DFT results

HSE06 gives trigonal LiTlTiF6 (space group No. 149) a ΔEf of -3.16 eV atom⁻¹.

GLLB-SC predicts that hexagonal SiHBr3 (space group No. 173) has a calculated energy gap of 7.52 eV.

HSE06@PBE predicts that a freestanding sheet of cadmium fluoride (CdF2) has a calculated energy gap of 5.88 eV.

HSE06 gives cubic RuCuP (space group No. 216) a mean density of states in a window of roughly ±0.2 eV centred on EF of 0.378 states/eV per atom and an average vF of 7.916 10⁵ m/s.

DD-r²SCANH gives α-cristobalite silica a calculated energy gap of 10.50 eV. As measured, SiO2 (phase not stated) has a band gap of 9.0 eV (indirect).

PBEsol predicts that monoclinic Pt5Ni4 (space group No. 12) has a cell parameter a of 8.402 angstrom, a lattice constant b of 3.722 angstrom, a c lattice constant of 7.976 angstrom, a density of 17.00 g/cm^3, a ⟨dNN⟩ of 2.611 angstrom and a conventional unit cell angle β of 108.6 degrees.

B1WC gives monoclinic C6H4N2O (space group No. 14) a calculated direct band gap of 3.609 eV.

MS1 gives tetragonal Ag3NbO4 (space group No. 121) a volume per atom of 16.6 A^3/atom.

r2SCAN gives tetragonal SrCuO2 a B0 of 124 GPa.

HSE06 predicts that InBi2Te4 (space group Pbam) (remark: doubtful: it includes the strain energy of another functional's geometry) has a ΔEf of -0.16 eV atom⁻¹.

EAM (force field) predicts that FeCo4Pt6Cu (space group Pmm2) (remark: without LO-TO splitting) has a highest-frequency Γ mode without LO–TO splitting of 243 cm^-1.

PBEsol predicts that rhombohedral TiNb2Ru4Al (space group No. 166) has an elastic modulus C33 of 388.1 GPa, an elastic modulus C44 of 118.8 GPa, an isotropic Poisson ratio (VRH) of 0.300, a polycrystalline P-wave velocity of 6.496 km s⁻¹, an isotropic aggregate VS of 3.470 km s⁻¹ and a Debye temperature derived from elastic moduli of 472.4 K.

LDA predicts that rhombohedral Nb2V3Fe (space group No. 166) has a calculated energy gap of 0.00 eV.

HSE06 predicts that SiSe2 (space group P21/c) (-2% uniaxial strain along [010]) has a volume per atom of 27.1 A^3/atom. Experiment gives unstrained SiSe2 (Ibam) a volume of 28.28 Å³/atom (diffraction).

r2SCAN gives trigonal Cd3Be5S4Se4 (space group No. 156) (external pressure of 12 GPa) a volume per atom of 17.1 A^3/atom.

PBEsol predicts that Cr3Al4 (space group I4/mmm) (-1.6% biaxial strain in the (001) plane) has a strain-induced change in total energy of 5.209 meV/atom and a half-trace of the in-plane stress tensor (compression negative) of -3.883 GPa.